## SmBr3 in Cmcm, (010) surface
r2SCAN+rVV10 results
remark: 4f levels left out
VBM depth below vacuum: 7.12 eV

## SrBe2N2 in I4/mcm
HSE06 hybrid DFT results
HSE06 hole complexity factor: 4.2
smallest principal hole effective mass (HSE06): 1.68 m0
largest principal hole effective mass (HSE06): 14.29 m0
minimum vertical separation between the two highest valence bands near the VBM (HSE06): 0.15 eV
assured N_v*K* for holes (HSE06): 3.6
assured HSE06 hole DOS effective mass: 4.69 m0

## TlBi in P21/m, (010) facet
RPBE results
work function φ: 3.59 eV

## Ag3BiSe4 in C2/m, (111) facet
r2SCAN meta-GGA results
work function φ: 4.74 eV

## Mg3Pd4In2 in P-3m1
r2SCAN+rVV10 results
net magnetic moment μ: 0.00 Bohr magnetons per atom

## Ti12SnSb3 in Pmmm, (114) facet
r2SCAN meta-GGA results
surface formation energy: 1.59 J m⁻²

## Ge3TeSe2 in Cm
r2SCAN+rVV10 results
bulk modulus B: 38 GPa

## Au3Zn (R2)
r2SCAN meta-GGA results
mean atomic volume: 16.6 Å³/atom
lab value: volume = 16.26 Å³/atom (diffraction)

## Tb2PbTe in I41/amd
r2SCAN meta-GGA results
modulus of rigidity: 36 GPa
Young's modulus: 89 GPa

## spinel magnesium scandium sulfide
QSGW results
calculated E_g: 3.76 eV
lab value: band gap = 3.0 eV (powder, 300 K, optical)

## La2SeF4 in R-3m
r2SCAN meta-GGA results
crystallographic density D_x: 6.10 g/cm3
signed distance to the hull of all other phases (positive above): -16 meV per atom
E_coh: 6.01 eV/atom

## zircon-type lutetium orthovanadate, ion: Li, by: interstitial, directions: 1
HSE06 (on a learned potential's structures, which DFT didn't relax again where its forces were small, with any size correction from that potential's own relaxations, and in HSE06's lattice) results
lowest barrier to long-range interstitial Li migration with the HSE06 hybrid functional: 0.067 eV